{"compound": "Sr2MgMoO6", "space_group": "I4/m", "method": "r²SCAN+U", "volume [Å³/atom]": 12.3, "observed": "Sr2MgMoO6 (P-1): volume 12.27 Å³/atom (diffraction)"}
{"compound": "AuSeTl", "space_group": "#63", "method": "r²SCAN+rVV10", "volume [Å³/atom]": 28.1}
{"compound": "Cl2Cs4O", "space_group": "#139", "method": "r²SCAN+rVV10", "volume [Å³/atom]": 39.3}
{"compound": "MgPdPt3In3", "space_group": "R-3m", "method": "PBEsol", "volume [Å³/atom]": 16.9}